Calculations on MgTl2SiSe4 (I-42m, no. 121) (-1% (001) biaxial strain) with DFT-HSE06 yield a volume of 27 Å³/atom.
With LAK, we obtain for InSnSb (P3m1, no. 156) a volume of 34 Å³/atom.
Calculations on W2RuAl (Cmmm, no. 65) with DFT-HSE06 yield a volume of 15 Å³/atom.
With DFT-PBEsol, we obtain for LaAu2Ga2 (I4/mmm, no. 139) a volume of 20 Å³/atom.
With PET-OMat-S (machine-learned potential), we obtain for ordered Ga0.75Al0.25As0.5Sb0.5 (Pmm2, no. 25) a volume of 27 Å³/atom.
Calculations on CsY2TlSe4 (P-6m2, no. 187) with PET-MAD-S 1.6 (machine-learned potential) yield a volume of 31 Å³/atom.
With DFT-PBEsol, we obtain for HgMn3Se3Te (P3m1, no. 156) (remark: not the ground state) a volume of 27 Å³/atom.
With DFT-r2SCAN, we obtain for Mn2GaGe (Fm-3m, no. 225) a volume of 15 Å³/atom.
With r²SCAN+D3(BJ)-ATM, we obtain for LaAlGa2O6 (R-3, no. 148) a volume of 12 Å³/atom.
With r²SCAN+rVV10, we obtain for Ta2CoAl3 (R-3m, no. 166) (pressure: 2.5 GPa) a volume of 14 Å³/atom.
With PET-OMat-S (machine-learned potential), we obtain for ordered Mg0.4Cd0.4Hg0.2Te (R3m, no. 160) (-2.4% (0001) biaxial strain) a volume of 35 Å³/atom.
With PET-MAD-S 1.6 (machine-learned potential), we obtain for zirconium dialuminide (ZrAl2) (P6/mmm, no. 191) a volume of 18 Å³/atom.
In the lab, Li3SbO4 (P2/c) shows a volume of 9.49 Å³/atom (293 K, diffraction). With TM, we obtain for lithium orthoantimonate (Li3SbO4) (P-43n, no. 218) a volume of 11 Å³/atom.
Calculations on Sr2ZnCuAs2 (P-6m2) with DFT-r2SCAN yield a volume of 23 Å³/atom.
With SevenNet-l3i5 (machine-learned potential), we obtain for Au2Sn3In (P-6m2) a volume of 25 Å³/atom.
When unstrained SiC (P63mc) is measured, the volume is 10.34 Å³/atom (diffraction). Calculations on 2H-silicon carbide (P63mc, no. 186) (-1.2% uniaxial deformation along [1-100]) with SCAN+rVV10 yield a volume of 10 Å³/atom.
Experimentally, PuCl3 (P63/m) has a volume of 24.99 Å³/atom (diffraction). Calculations on plutonium trichloride (PuCl3) (P63/m, no. 176) with DFT-r2SCAN yield a volume of 25 Å³/atom.
Calculations on Sr2LiO2Br (R-3m) with SevenNet-l3i5 (machine-learned potential) yield a volume of 23 Å³/atom.
Calculations on PbRuTeO6 (P312, no. 149) (-1% (0001) biaxial strain) with DFT-HSE06 yield a volume of 14 Å³/atom.
Calculations on TaHf2AlB8 (P6/mmm, no. 191) with AM05 yield a volume of 9 Å³/atom.
With DFT-r2SCAN, we obtain for Cs2CdO2 (I4/mmm, no. 139) a volume of 29 Å³/atom.
With DFT-HSE06, we obtain for Ti4ZrN4 (I4/m, no. 87) a volume of 11 Å³/atom.
Calculations on Ca2BiSbO6 (R-3, no. 148) with DFT-r2SCAN yield a volume of 14 Å³/atom.
With DFT-HSE06, we obtain for NbTiMo4 (Cmm2) a volume of 16 Å³/atom.
With rVV10, we obtain for TiSn3S6Te2 (P3m1, no. 156) (-3% uniaxial deformation along [11-20]) a volume of 25 Å³/atom.
Calculations on CaFe2Si2 (I4/mmm) (-1% uniaxial strain along [100]) with DFT-r2SCAN yield a volume of 16 Å³/atom.
Experiment gives unstrained Sn (Fd-3m) a volume of 34.19 Å³/atom (diffraction). With DFT-r2SCAN, we obtain for alpha-Sn (Fd-3m) (-0.8% uniaxial strain along [001]) a volume of 35 Å³/atom.
With DFT-PBEsol, we obtain for Ga2AlN2P (P3m1) (+1% biaxial strain in the (11-20) plane) a volume of 14 Å³/atom.
With DFT-HSE06, we obtain for Ni3Ga2Zn (P-3m1, no. 164) a volume of 12 Å³/atom.
With PET-OMat-S (machine-learned potential), we obtain for SrLiIn4Pd2 (Immm, no. 71) a volume of 23 Å³/atom.
With DFT-PBEsol, we obtain for CdZn3O4 (P-4m2) a volume of 13 Å³/atom.
Experimentally, unstrained ZnS (P63mc) has a volume of 19.81 Å³/atom (diffraction). With optB88-vdW, we obtain for 2H-zinc sulphide (-2.4% uniaxial deformation along [11-20]) a volume of 20 Å³/atom.